Computed values

r2SCAN+rVV10 run on iron monotelluride (Cmme) finished: largest atom-resolved magnetic moment = 3.06 μ_B, magnetization = 0.00 T, lowest energy among non-FM spin configurations, referenced to FM = -133 meV per magnetic atom; vs observed: FeTe (P4/nmm): ordered moment 2.3 μB (for Fe, approximate)
r2SCAN+rVV10 run on Cu3TeS3I (R3m) finished: ΔH_f = -0.14 eV per atom
r2SCAN+rVV10 run on Ra4CuO5 (I4/m) finished: V/N = 19.7 A^3/atom
r²SCAN run on CdMn2S4Sn (Cmmm) finished: V/N = 20.1 A^3/atom
HSE run on AgCl4Cs3 (C2) finished: calculated band gap = 3.59 eV
optB86b-vdW run on AsKSr (P63/mmc) finished: calculated density = 3.81 g/cm3, ΔE vs. competing phases = 18 meV per atom
r²SCAN run on MnV2O6 (P42/mnm) finished: calculated band gap = 0.00 eV; vs observed: MnV2O6 (C2/m): band gap 1.31 eV (powder, diffuse reflectance)
r²SCAN run on Nb6Ni16Si7 G phase finished: ΔH_f = -0.62 eV per atom
r²SCAN run on Pt3Sc7 (P63mc) finished: net magnetic moment μ = 0.29 μB per atom
GGA-PBE run on B4Co3Re3W2 (Pm) finished: V/N = 10.7 A^3/atom
rev-vdW-DF2 run on BeF4Sn (P4/n) finished: net magnetic moment μ = 0.00 μB per atom
r2SCAN+rVV10 run on Br6Cd3P8Si8 (P312) finished: V/N = 24.7 A^3/atom
r2SCAN+rVV10 run on FeGaN2 (I-42d) finished: largest atom-resolved magnetic moment = 3.36 μ_B, magnetization = 0.00 T, lowest energy among non-FM spin configurations, referenced to FM = -565 meV per magnetic atom
r2SCAN+rVV10 run on InScTe2 (P-3m1) finished: ΔH_f = -0.96 eV per atom
HSE run on CuH4Ni2O10P2 (P21/c) finished: calculated direct band gap = 4.06 eV
DFT-LDA run on TlAlF4 (C2/c) finished: calculated direct band gap = 4.35 eV
r²SCAN run on beryllium telluride (F-43m) finished: calculated direct band gap = 4.03 eV; vs observed: smallest direct gap 4.1 eV (298 K)
HSE run on Cl2F2Ge (P-43m) finished: calculated direct band gap = 5.59 eV
GGA-PBE run on CaCs2Sn4 (Cmcm) finished: ΔH_f = -0.32 eV per atom
r²SCAN run on N4ThTi2 (P2/c) finished: V/N = 13.3 A^3/atom
r²SCAN run on Cr2ReSi6 (I4/mmm) finished: shear modulus G = 174 GPa, elastic modulus (E) = 415 GPa
r²SCAN run on Au2Ga2Sn (P63/mmc) finished: net magnetic moment μ = 0.00 μB per atom
r²SCAN run on GdNi (Cmcm) finished: bulk elastic modulus = 75 GPa
r2SCAN linear response, Monte Carlo run on CsF4Fe (P4/mmm) finished: T_N (linear response) = 260 K; vs observed: CsF4Fe (α): Néel temperature 160 K (magnetic susceptibility)